Simulation summary

| Formula | Symmetry | Case | expt. | Theory | V/N [Å³ per atom] |
|---|---|---|---|---|---|
| Zr2TiMoS8 | P2/m | -2% uniaxial strain along [100] | - | rev-vdW-DF2 | 19.7 |
| rhombohedral In₃Ga₂P₄As | R3m, no. 160 | - | - | SevenNet-0 (machine-learned potential) | 24.7 |
| rhombohedral SiGe | R3̄m, no. 166 | - | - | GFN1-xTB (tight binding) | 23.0 |
| TiSi | Cmmm | +3% biaxial strain in the (100) plane | - | DFT (PBE) | 15.1 |
| rhombohedral TiAlO₃ | R3c, no. 161 | - | - | SevenNet-l3i5 (machine-learned potential) | 9.7 |
| orthorhombic WMoN₂ | Imm2, no. 44 | -2.4% uniaxial strain along [010] | - | MACE-MPA-0 (machine-learned potential) | 9.8 |
| orthorhombic LiLaCdP₂ | Pmmm, no. 47 | at 5 GPa | - | DFT (PBE) | 19.0 |
| orthorhombic Hf₃TiN₄ | Cmmm, no. 65 | - | - | DFT (PBEsol) | 10.9 |
| rhombohedral NaNbO₃ (sodium niobate) | R3m, no. 160 | -1.5% biaxial strain in the (0001) plane | unstrained NaNbO3 (Pbcm): volume 11.88 Å³/atom (diffraction) | PW91 | 12.5 |
| α-quartz silica | - | at 5 GPa | SiO2 (P3221) at ambient pressure: volume 12.55 Å³/atom (diffraction) | DFT (PBE) | 11.9 |
| gray tin (tin) | - | - | volume 34.19 Å³/atom (diffraction) | DFT (PBE) | 36.8 |
| HoCo9In2 | P4/mbm | - | - | DFT (PBE) | 13.7 |